First-principles data

| formula | space group | functional | result | observed |
|---|---|---|---|---|
| Cu2MgIn2S5 | Cm | Boltzmann equation in r²SCAN | relative coherence contribution to the lattice thermal conductivity at 300 K (BTE, r2SCAN) 3.00 %; κ_L,max/κ_L,min (r2SCAN, 300 K) 1.22; lattice thermal conductivity along the least conductive direction at 300 K (r2SCAN) 5.11 W/(m K); mean fractional phonon linewidth ⟨Γ/ω⟩ at T = 300 K from r²SCAN 2.9 %; isotropic average of the lattice thermal conductivity tensor at 300 K (Boltzmann transport, r2SCAN meta-GGA) 5.53 W/(m K) | - |
| BiSb3Te3 | R-3m | Boltzmann equation in r²SCAN+rVV10 | relative coherence contribution to the lattice thermal conductivity at 300 K (BTE, r2SCAN) 13.55 %; mean phonon Γ/ω (r2SCAN+vdW, 300 K) 2.1 % | - |
| VTaO₄ | I4₁md | Boltzmann equation in r²SCAN | relative coherence contribution to the lattice thermal conductivity at 300 K (BTE, r2SCAN) 4.93 %; mean relative spectral width of the phonon modes at 300 K from Boltzmann transport theory at the r²SCAN level 1.77 % | - |
| InSb(P2O7)2 | Pna21 | Boltzmann equation in r²SCAN | relative coherence contribution to the lattice thermal conductivity at 300 K (BTE, r2SCAN) 39.13 %; mean relative spectral width of the phonon modes at 300 K from Boltzmann transport theory at the r²SCAN level 3.66 % | - |
| BaGeS3 | P21/c | Boltzmann equation in r²SCAN | relative coherence contribution to the lattice thermal conductivity at 300 K (BTE, r2SCAN) 38.35 %; κ_L,max/κ_L,min (r2SCAN, 300 K) 1.16; lattice thermal conductivity along the least conductive direction at 300 K (r2SCAN) 0.45 W/(m K); mean fractional phonon linewidth ⟨Γ/ω⟩ at T = 300 K from r²SCAN 4.7 %; isotropic average of the lattice thermal conductivity tensor at 300 K (Boltzmann transport, r2SCAN meta-GGA) 0.50 W/(m K) | - |
| In2GeTe | I-42d | Boltzmann equation in r²SCAN+rVV10 | relative coherence contribution to the lattice thermal conductivity at 300 K (BTE, r2SCAN) 1.86 %; lattice thermal conductivity anisotropy κ_max/κ_min at 300 K (dispersion-corrected r2SCAN) 1.15; smallest principal value of the lattice thermal conductivity tensor at 300 K from r²SCAN with van der Waals interactions 4.90 W/(m K); mean phonon Γ/ω (r2SCAN+vdW, 300 K) 1.0 %; isotropic average of the lattice thermal conductivity tensor at 300 K (Boltzmann transport, r2SCAN meta-GGA) 5.39 W/(m K) | - |
| HgLi₂SiTe₄ | I-42m | Boltzmann equation in r²SCAN+rVV10 | relative coherence contribution to the lattice thermal conductivity at 300 K (BTE, r2SCAN) 5.95 %; ratio of largest to smallest principal lattice thermal conductivity at 300 K from the phonon Boltzmann equation at the r²SCAN level 1.48; 300 K lattice thermal conductivity (LTC) in the lowest-κ direction from r2SCAN Boltzmann transport calculations 1.08 W/(m K); mean relative spectral width of the phonon modes at 300 K from Boltzmann transport theory at the r²SCAN level 3.05 %; isotropic average of the lattice thermal conductivity tensor at 300 K (Boltzmann transport, r2SCAN meta-GGA) 1.43 W/(m K) | - |
| MoSmO₄Cl | C2/m | Boltzmann equation in r²SCAN | relative coherence contribution to the lattice thermal conductivity at 300 K (BTE, r2SCAN) 16.49 %; ratio of largest to smallest principal lattice thermal conductivity at 300 K from the phonon Boltzmann equation at the r²SCAN level 1.22; 300 K lattice thermal conductivity (LTC) in the lowest-κ direction from r2SCAN Boltzmann transport calculations 1.72 W/(m K); mean fractional phonon linewidth ⟨Γ/ω⟩ at T = 300 K from r²SCAN 4.3 %; average κ_L (r2SCAN, 300 K) 1.85 W/(m K) | - |
| TiDyO₃Cl | C2/m | Boltzmann equation in r²SCAN | relative coherence contribution to the lattice thermal conductivity at 300 K (BTE, r2SCAN) 9.96 %; ratio of largest to smallest principal lattice thermal conductivity at 300 K from the phonon Boltzmann equation at the r²SCAN level 2.95; 300 K lattice thermal conductivity (LTC) in the lowest-κ direction from r2SCAN Boltzmann transport calculations 1.92 W/(m K); mean relative spectral width of the phonon modes at 300 K from Boltzmann transport theory at the r²SCAN level 2.75 %; isotropic average of the lattice thermal conductivity tensor at 300 K (Boltzmann transport, r2SCAN meta-GGA) 3.79 W/(m K); average lattice thermal conductivity at 300 K for a grain size of 20 nm (r2SCAN) 2.11 W/(m K) | - |
| Ba2TeCl2 | P-3m1 | Boltzmann equation in r²SCAN | relative coherence contribution to the lattice thermal conductivity at 300 K (BTE, r2SCAN) 2.78 %; κ_L,max/κ_L,min (r2SCAN, 300 K) 1.05; lattice thermal conductivity along the least conductive direction at 300 K (r2SCAN) 2.61 W/(m K); mean fractional phonon linewidth ⟨Γ/ω⟩ at T = 300 K from r²SCAN 2.0 %; isotropic average of the lattice thermal conductivity tensor at 300 K (Boltzmann transport, r2SCAN meta-GGA) 2.65 W/(m K) | - |
| chalcopyrite copper gallium telluride | - | Boltzmann equation in r²SCAN+rVV10 | relative coherence contribution to the lattice thermal conductivity at 300 K (BTE, r2SCAN) 1.21 %; ratio of largest to smallest principal lattice thermal conductivity at 300 K from the phonon Boltzmann equation at the r²SCAN level 1.00; 300 K lattice thermal conductivity (LTC) in the lowest-κ direction from r2SCAN Boltzmann transport calculations 13.16 W/(m K); mean relative spectral width of the phonon modes at 300 K from Boltzmann transport theory at the r²SCAN level 0.98 %; r²SCAN+rVV10 κ_l,avg at T = 300 K 13.17 W/(m K) | thermal conductivity = 5.5 W/(m K) (polycrystal, 97% dense, 300 K, absolute steady-state method) |
| calcium metagermanate perovskite | Pnma | Boltzmann equation in r²SCAN | relative coherence contribution to the lattice thermal conductivity at 300 K (BTE, r2SCAN) 9.27 %; κ_L,max/κ_L,min (r2SCAN, 300 K) 1.11; lattice thermal conductivity along the least conductive direction at 300 K (r2SCAN) 8.38 W/(m K); mean fractional phonon linewidth ⟨Γ/ω⟩ at T = 300 K from r²SCAN 2.1 %; isotropic average of the lattice thermal conductivity tensor at 300 K (Boltzmann transport, r2SCAN meta-GGA) 8.84 W/(m K) | - |